Task: estimate the r²SCAN result for neutral H at an interstitial site (H_i) in dolomite-type MnB2SnO6 (40-atom cell).
Answer: calculated widest DOS gap near the Fermi level EF 0.722 eV and calculated E_gap (HOMO-LUMO) 0.623 eV

Q: What does HSE give for a neutral Se interstitial (Se_i) in AgInSe2O8 (C2/m, monoclinic) (36-atom cell)?
A: The calculated widest DOS gap near the Fermi level EF is 2.700 eV and the calculated E_gap (HOMO-LUMO) is 2.700 eV.

Task: estimate the HSE result for Hg at the Zn position (HgZn) (4-fold site) in KZn4P3 (R-3m, rhombohedral) (1 in 16).
Answer: calculated widest DOS gap near the Fermi level EF 0.866 eV and calculated E_gap (HOMO-LUMO) 0.866 eV

Q: What does DD-RSH-CAM give for neutral antisite Zn on the Sn sublattice (ZnSn) in ZnSnSiO5 (Amm2, orthorhombic) (48-atom cell) (remark: doubtful)?
A: The calculated widest DOS gap near the Fermi level EF is 1.893 eV and the calculated E_gap (HOMO-LUMO) is 1.893 eV.

Task: estimate the SCAN+rVV10 result for a neutral P vacancy in KH3Cu2P2O8F2 (C2/m) (36-atom cell).
Answer: calculated widest DOS gap near the Fermi level EF 2.189 eV and calculated E_gap (HOMO-LUMO) 0.363 eV

Task: estimate the GGA-PBEsol result for Na3Sr3La3OF17 (P1, triclinic).
Answer: calculated widest DOS gap near the Fermi level EF 4.564 eV and calculated E_gap (HOMO-LUMO) 0.750 eV

Q: What does GGA-PBEsol give for Al at the Pb position (AlPb) in PbCdSn2Se4 (P-1, triclinic) (1 in 4)?
A: The calculated widest DOS gap near the Fermi level EF is 0.360 eV and the calculated E_gap (HOMO-LUMO) is 0.000 eV.

Task: estimate the HSE result for a neutral P-site vacancy (VP) (site 4 of 6) in Ga4NP3 (Cm, monoclinic) (32-atom cell).
Answer: calculated widest DOS gap near the Fermi level EF 0.887 eV and calculated E_gap (HOMO-LUMO) 0.000 eV

Task: estimate the SOGGA result for Bi substituting for Te (3-fold site) in Fr2Zn2Te3 (P-1) (1 in 15).
Answer: calculated widest DOS gap near the Fermi level EF 0.668 eV and calculated E_gap (HOMO-LUMO) 0.000 eV

Experimentally, undoped S (Fddd) has a band gap of 2.6 eV (300 K).
Task: estimate the DSH result for Cd substituting for S (site 1 of 2) in S (P3221) (3.7% Cd).
Answer: calculated widest DOS gap near the Fermi level EF 2.859 eV and calculated E_gap (HOMO-LUMO) 2.859 eV

Q: What does OFR2 give for Sr3Lu4O9 (R3, rhombohedral)?
A: The calculated widest DOS gap near the Fermi level EF is 3.270 eV and the calculated E_gap (HOMO-LUMO) is 3.270 eV.

When SiO2 (phase not stated) is measured, the band gap is 9.0 eV (indirect).
Task: estimate the HSE result for SiO2 (Ibam).
Answer: calculated widest DOS gap near the Fermi level EF 7.581 eV and calculated E_gap (HOMO-LUMO) 7.581 eV

When undoped Ca2Nb2O7 (phase not stated) is measured, the band gap is 4.3 eV (powder).
Task: estimate the HSE result for K substituting for Ca in Ca2Nb2O7 (Fd-3m) (1 in 8).
Answer: calculated widest DOS gap near the Fermi level EF 1.948 eV, calculated E_gap (HOMO-LUMO) 0.442 eV, net spin magnetization integrated over the cell 1 μB and maximum site-projected spin moment 0.470 μB

In the lab, undoped WO3 (P21/c) shows a band gap of 2.6 eV.
Task: estimate the GGA-PBEsol result for In at the W position (InW) in alpha-WO3 (P4/ncc, tetragonal) (12.5% In).
Answer: calculated widest DOS gap near the Fermi level EF 0.593 eV and calculated E_gap (HOMO-LUMO) 0.000 eV

Task: estimate the r²SCAN result for a neutral Sn-site vacancy (VSn) in CaSn2O5 (Cmcm, orthorhombic) (48-atom cell).
Answer: calculated widest DOS gap near the Fermi level EF 1.201 eV and calculated E_gap (HOMO-LUMO) 1.201 eV

Task: estimate the r²SCAN result for MgHgO2 (R-3m, rhombohedral).
Answer: calculated widest DOS gap near the Fermi level EF 2.397 eV and calculated E_gap (HOMO-LUMO) 2.397 eV

When ZrSiO4 (I41/amd) is measured, the band gap is 7.1 eV (estimate from synchrotron-excited luminescence spectra).
Q: What does DSH give for ZrSiO4 (I4_1/amd, tetragonal)?
A: The calculated widest DOS gap near the Fermi level EF is 7.829 eV and the calculated E_gap (HOMO-LUMO) is 7.829 eV.

Q: What does r²SCAN give for Al at the Cd position (AlCd) in CdZn3Te4 (R3m, rhombohedral) (1 in 4)?
A: The calculated widest DOS gap near the Fermi level EF is 1.491 eV and the calculated E_gap (HOMO-LUMO) is 0.000 eV.

In experiments on YNbO4 (C2/c), the band gap is 4.55 eV (monoclinic fergusonite, powder, UV-vis diffuse reflectance).
Q: What does DD-RSH-CAM give for monoclinic YNbO4?
A: The calculated widest DOS gap near the Fermi level EF is 6.590 eV and the calculated E_gap (HOMO-LUMO) is 6.590 eV.

Q: What does HSE give for a neutral Te vacancy (site 1 of 3) in Mg2Cd2SeTe3 (C2) (32-atom cell)?
A: The calculated widest DOS gap near the Fermi level EF is 2.105 eV and the calculated E_gap (HOMO-LUMO) is 2.105 eV.

Task: estimate the SCAN+rVV10 result for a neutral Mg-site vacancy (VMg) in Mg4AlNbO8 (F-43m, cubic) (56-atom cell).
Answer: calculated widest DOS gap near the Fermi level EF 3.613 eV and calculated E_gap (HOMO-LUMO) 0.206 eV

Task: estimate the HSE06+D3(BJ) result for SrBi2O4 (C2/m).
Answer: calculated widest DOS gap near the Fermi level EF 3.716 eV and calculated E_gap (HOMO-LUMO) 3.716 eV

Task: estimate the GW (G0W0 from r²SCAN) result for La substituting for Y in YRhZn4 (F-43m) (1 in 4).
Answer: calculated widest DOS gap near the Fermi level EF 0.642 eV and calculated E_gap (HOMO-LUMO) 0.642 eV

Experiment gives undoped K2SrTa2O7 (I4/mmm) a band gap of 3.8 eV (powder, diffuse reflectance).
Q: What does TM give for F at the O position (FO) (site 1 of 3) in Ruddlesden–Popper K2SrTa2O7 (1 in 14)?
A: The calculated widest DOS gap near the Fermi level EF is 2.664 eV and the calculated E_gap (HOMO-LUMO) is 0.000 eV.